First-principles data

According to r²SCAN, a neutral O interstitial in GeBiSbTe4 [C2/m] (42-atom cell, from the pure elements) (remark: doubtful: it includes the strain energy of another functional's geometry) has a formation enthalpy of -0.95 eV.
At the r²SCAN level, substitutional phosphorus on the sulfur site (site 2 of 2) in Mg₅S₄Se [I4̄m2] (25% P-doped) (remark: doubtful) shows a net spin magnetization integrated over the cell of 0.333 μ_B and a maximum local spin moment of 0.144 μ_B.
At the PET-OMAD-S+D3(BJ) (machine-learned potential) level, Sn2GeSe6 [P-31m] (remark: doubtful: it relaxed to a cell whose proportions differ from the given one's by over 8%) shows an enthalpy of formation of -0.30 eV/atom.
According to r²SCAN, Pb₂FeTaO₆ [Fm3̄m] (remark: not the ground state; doubtful: it includes the strain energy of another functional's geometry) has an enthalpy of formation of -2.04 eV/atom.
At the PBEsol level, TiRhCoAl [P4mm] shows an a of 3.008 Å, a c-axis length of 5.763 Å, a ρ of 7.539 g/cm^3, a ⟨dNN⟩ of 2.539 Å and a shortest nearest-neighbor distance of 2.508 Å.
At the HSE06 level, a (010) slab of marcasite-type OsP₂ [Pnnm] (film thickness 8.8 Å) shows a theoretical min. direct gap of 1.288 eV.
According to PBE, a (100) slab of W₂MoSi₆ [C2/m] (film thickness 5.9 Å) has a theoretical band-gap energy of 0.00 eV.
At the r²SCAN level, a (001) slab of NiAl₅ [P2/m] (film thickness 6.5 Å) shows a ⟨dNN⟩ of 2.647 Å, a slab thickness between the outermost nuclei of 4.595 Å and a shortest nearest-neighbor distance of 2.589 Å.
According to PET-MAD-S 1.6 (machine-learned potential), Sb2Se3 [Pnma] (remark: doubtful: it includes the strain energy of another functional's geometry) has an enthalpy of formation of -0.26 eV/atom. Experimentally, Sb2Se3 (Pnma) has a formation enthalpy of -127.7 kJ/mol (298 K).
According to PBEsol, Rb2TeSe4 [C2/m] has a theoretical width of the largest electronic gap close to EF of 0.689 eV and a theoretical energy separation between the highest filled and lowest empty states of 0.689 eV.
At the PBEsol level, Ta2Nb2Mo2C3 [C2/m] shows an a of 11.06 Å, a lattice parameter b of 3.083 Å, a c-axis length of 7.155 Å, a ρ of 10.82 g/cm^3, a ⟨dNN⟩ of 2.138 Å and an angle β between the conventional lattice vectors a and c of 102.8 degrees.
According to HSE06, Al₄PAs₃ [Amm2] has a theoretical width of the largest electronic gap close to EF of 1.982 eV and a theoretical energy separation between the highest filled and lowest empty states of 1.982 eV.
At the LDA level, a (110) slab of CdO [Fm3̄m] (film thickness 5.1 Å) shows a work function Φ of 4.83 eV.
At the HSE06@PBE level, PbBr₂ [Pnma] shows a theoretical band-gap energy of 3.29 eV.
According to PET-MAD-S 1.6 (machine-learned potential), a neutral H interstitial in In4Sb3As [P-43m] (32-atom cell, from the pure elements) has a formation enthalpy of 0.84 eV.
At the PBE level, Pb₅S₃SeTe [R3m] (remark: doubtful: it includes the strain energy of another functional's geometry) shows an enthalpy of formation of -0.51 eV/atom.
According to PBEsol+D3(BJ), a (110) slab of CdTe (film thickness 9.4 Å) (remark: doubtful: it includes the strain energy of another functional's geometry) has a surface energy per unit area of 0.48 J/m2.
According to r²SCAN+rVV10, Si₂GeC [P4̄m2] has a mean density of states in a window of roughly ±0.4 eV centred on EF of 0.128 states/eV per atom.
According to LDA, SiC₃ [P4̄m2] has a Voigt–Reuss–Hill shear modulus of 272.4 GPa, an isotropic Young's modulus in the Voigt–Reuss–Hill (VRH) scheme of 625.1 GPa, a VRH Poisson's ratio of 0.147, an isotropic aggregate VP of 13.98 km/s, a polycrystalline transverse sound velocity of 8.991 km/s and a Debye temperature from elastic wave velocities of 1476 K.
According to r²SCAN, a (101̄0) slab of fully lithiated graphite (LiC₆) (film thickness 3.7 Å) has a mean density of states in a window of roughly ±0.2 eV centred on EF of 0.165 states/eV per atom.
At the LDA level, Zr₄MoC₅ [R3̄m] shows a mean density of states in a window of roughly ±0.4 eV centred on EF of 0.260 states/eV per atom.
At the PBEsol level, Ca₃SiO [Imma] shows an a of 6.578 Å, a lattice parameter b of 9.301 Å and a c-axis length of 6.597 Å. As measured, it has a = 6.67, b = 9.43, c = 6.67 Å (powder X-ray diffraction, on the paper's own axes).
At the HSE06 level, a (112̄0) slab of InAlO₃ [R3c] (film thickness 10.3 Å) shows an ionization potential of 7.70 eV.
According to PBE, a (111) slab of Sr₂CoH₆ [Fm3̄m] (film thickness 4.3 Å) has a mean density of states in a window of roughly ±0.2 eV centred on EF of 0.430 states/eV per atom.
At the PBEsol level, FeB [Cmcm] shows a magnetic moment of 0.70 Bohr magnetons per atom. When FeB (Pnma) is measured, the saturation moment per atom is 0.56 μB (extrapolated to 0 K).
At the vdW-DF2 level, a (101̄0) slab of wurtzite CdS (film thickness 18.1 Å) shows an ionization potential of 6.20 eV. Measurements on CdS (P63mc) find an ionisation energy of 7.21 eV.
At the PET-OMAD-S (machine-learned potential) level, Sb substituting for Sn in SiSn [Pmma] (1 in 16) shows a substitutional energy of 0.30 eV.
At the LDA level, a (100) slab of VO₂(R) (film thickness 11.3 Å) shows a work function Φ of 5.88 eV. In experiments on VO2 (P21/c), the work function is 4.81 eV.
At the HSE06@PBE level, Al substituting for Ga in zinc-blende GaAs [F-43m] (1 in 16) shows a theoretical width of the largest electronic gap close to EF of 1.204 eV and a theoretical energy separation between the highest filled and lowest empty states of 1.204 eV. In experiments on undoped GaAs (zincblende, F-43m), the band gap is 1.4 eV.
At the PBE level, a (101̄0) slab of CoCu [P3̄m1] (film thickness 8.6 Å) (remark: doubtful: it includes the strain energy of another functional's geometry) shows a surface energy per unit area of 2.26 J/m2.
According to optB88-vdW, the (10-10) surface of wurtzite CdSe [P63mc] (11.2 Å film) has an electron affinity (EA) of 4.76 eV. In experiments on CdSe (wurtzite, P63mc), the electron affinity is 4.95 eV (300 K).
At the PBE level, the (001) surface of GeSi2 [C2/m] (4.5 Å film, hydrogen-capped) shows a γ (relative to bulk and molecular H₂) of 0.319 J/m2.